Simulation summary

monoclinic Al2GaN4Sc (Pm), (010) in-plane biaxial strain of +1.5%; r2SCAN; calculated band gap: 3.52 eV
rock-salt lead selenide (Fm-3m); PBEsol; longitudinal speed of sound in a polycrystal: 3.362 km/s; transverse speed of sound in a polycrystal: 1.907 km/s; elastic Debye temperature: 207.1 K; vs experiment: longitudinal speed of sound = 3200 m/s (300 K, ultrasonic pulse-echo), transverse speed of sound = 1760 m/s (NaCl type), Debye temperature = 138 K (200 K, calorimetric)
orthorhombic HfMnSi (Cmcm); PBE; density of states within about 0.4 eV of the Fermi level: 0.653 states/eV per atom; spin polarisation near the Fermi level: -4.83 %; largest spin moment on one atom: 1.380 μB
monoclinic ordered Ge0.25Si0.75O2 (P2/m); PBEsol; hole mass (harmonic mean over directions): 1.240 m_e
Ge3Si3N8 (C2); PET-OMAD-S (machine-learned potential); formation energy: -0.66 eV per atom
hexagonal CuCl (copper(I) chloride) (P6_3mc), fixed CuBr cell; GFN1-xTB (tight binding); elastic constant C33: 57.41 GPa; elastic constant C44: 14.27 GPa; Poisson's ratio (Hill average): 0.250; longitudinal speed of sound in a polycrystal: 3.853 km/s; transverse speed of sound in a polycrystal: 2.224 km/s; elastic Debye temperature: 253.0 K; vs experiment: unstrained CuCl (sphalerite, F-43m): Debye temperature = 240 K (300 K); unstrained CuCl (zincblende, F-43m): Poisson's ratio = 0.396 (Hill average from single-crystal stiffnesses, ultrasonic pulse), longitudinal speed of sound = 3.512 km/s (Hill average from single-crystal stiffnesses, ultrasonic pulse), transverse speed of sound = 1.456 km/s (Hill average from single-crystal stiffnesses, ultrasonic pulse)
FePS4, two-dimensional (2D) nanosheet; PBE; calculated smallest direct gap: 0.590 eV
monoclinic FeKSe2 (C2/c); PET-OMat-S (machine-learned potential) (remark: not the ground state); volume: 27.9 Å³ per atom
rhombohedral ordered InP0.5Sb0.5 (R3m); PET-OMat-S (machine-learned potential); bulk modulus: 43 GPa
cubic MgO6Pb2Te, (001) in-plane biaxial strain of +0.5%; PBE; lowest optical phonon at the zone centre (negative if imaginary): -115.0 cm⁻¹
hexagonal tungsten trioxide (P6/mmm); r2SCAN; volume: 15.1 Å³ per atom; vs experiment: volume = 14.99 Å³/atom (diffraction)
BeCSeSi, two-dimensional (2D) nanosheet; HSE06; calculated band gap: 1.50 eV
rhombohedral PdPt4 (R-3m); EAM (force field) (remark: without LO-TO splitting); highest zone-center phonon: 182 cm⁻¹
cubic CsO6Te2 (Fd-3m); r2SCAN; formation energy: -1.28 eV per atom
monoclinic AlGaO8Sc2Zn2 (Pm); MACE-MPA-0 (machine-learned potential) (remark: without LO-TO splitting); highest zone-center phonon: 655 cm⁻¹
Ag3Cu3Sn2 (Pm), +1.6% biaxial strain in the (001) plane; r2SCAN; volume: 16.7 Å³ per atom
rock-salt sodium bromide, +2.4% (001) biaxial strain, out-of-plane dimension fixed; PBE; calculated smallest direct gap: 3.946 eV; vs experiment: unstrained NaBr (NaCl structure, Fm-3m): band gap = 7.5 eV
MgSnO2 (P4mm); LDA; volume: 16.7 Å³ per atom
tetragonal Cu2Na2SeTe (P4mm); HSE06; calculated band gap: 1.26 eV
Cd2MgZnS4 (P2221); MACE-MPA-0 (machine-learned potential); volume: 23.8 Å³ per atom
cubic FeO (iron(II) oxide) (Fm-3m), (001) in-plane biaxial strain of +1%; LAK; density of states within about 0.2 eV of the Fermi level: 0.582 states/eV per atom; mean Fermi velocity: 3.395 10⁵ m/s; spin polarisation near the Fermi level: -99.95 %; largest spin moment on one atom: 3.697 μB; vs experiment: FeO (Fm-3m): ordered moment = 4.03 μB (for Fe, for the composition Fe₀.₉₉O, at 8 K, by neutron diffraction, on a powder)
AgBiSbI (R3m); PBE+D3(BJ); lowest optical phonon at the zone centre (negative if imaginary): 49.75 cm⁻¹
GeSi11 (P-4m2); HSEsol; calculated band gap: 1.07 eV
tetragonal KAlF4 (potassium tetrafluoroaluminate) (I-4m2); PBE (remark: without LO-TO splitting); highest zone-center phonon: 759 cm⁻¹